When Ag10InSn (#12) is calculated with SCAN+rVV10, the volume is 17.7 Å³/atom.
When Al3GaPNAs2 (#38) is calculated with PET-OMAD-S (machine-learned potential), the volume is 18.9 Å³/atom.
We ran PBEsol on HgZnSn2Sb4 (#82) (at a pressure of 4.5 GPa) and found that its volume is 30.1 Å³/atom.
We ran PBEsol on Sc6NiRu2Ir3 (#12) (+3% axial strain in the [010] direction) and found that its volume is 16.1 Å³/atom.
When Ag2SiS3 (Cc) (at 8 GPa) is calculated with PET-OMAD-S+D3(BJ) (machine-learned potential), the volume is 16.8 Å³/atom.
We ran BEEF-vdW on Ba2Zn4AlGaCd2 (#38) and found that its volume is 25.1 Å³/atom.
When PtPdNi2Si2 (#99) (-0.8% axial strain in the [001] direction) is calculated with HSE06, the volume is 12.4 Å³/atom.
We ran MACE-MPA-0 (machine-learned potential) on In2Au2Ag (#164) and found that its volume is 22.1 Å³/atom.
When GaNbO4 (#216) (-0.75% axial strain in the [110] direction) is calculated with r2SCAN, the volume is 24.9 Å³/atom. Experiment gives unstrained GaNbO4 (C2) a volume of 12.59 Å³/atom (diffraction).
We ran SevenNet-0 (machine-learned potential) on ScHfGe4 (#6) and found that its volume is 18.5 Å³/atom.
We ran HSE06 on Ti3CoIr2Al6 (#65) (at a pressure of 20 GPa) and found that its volume is 13.0 Å³/atom.
We ran r2SCAN on rhombohedral PrAlO3 and found that its volume is 10.6 Å³/atom. Measurements on it find a volume of 10.78 Å³/atom (diffraction).
We ran LDA on Cu2CdPbS4 (#121) and found that its volume is 20.9 Å³/atom.
When Cu3Rh (#71) is calculated with PBEsol, the volume is 12.0 Å³/atom.
When InGaAl2N3P (Pm) is calculated with PET-MAD-S 1.6 (machine-learned potential), the volume is 13.8 Å³/atom.
We ran PET-OMat-S (machine-learned potential) on W2CuRh (#25) and found that its volume is 14.6 Å³/atom.